1. CaCN$_{2}$ (space group R$\bar{3}$m), +1.5% uniaxial strain along [0001]: PET-OMat-S (machine-learned potential) volume per atom 15.0 Å³/atom; vs observed: unstrained CaCN2 (R-3m): volume 14.54 Å³/atom (diffraction)
2. tantalum molybdenum nitride (TaMoN$_{2}$) (space group Pmm2): r²SCAN+SOC volume per atom 10.4 Å³/atom
3. intermetallic YAuSn (space group P6$_{3}$mc): PET-OMAD-S (machine-learned potential) volume per atom 22.7 Å³/atom; vs observed: volume 22.87 Å³/atom (diffraction)
4. MoP (space group P-6m2), -0.5% uniaxial strain along [11-20]: PET-OMAD-S (machine-learned potential) volume per atom 14.0 Å³/atom; vs observed: unstrained MoP (P-6m2): volume 14.35 Å³/atom (diffraction)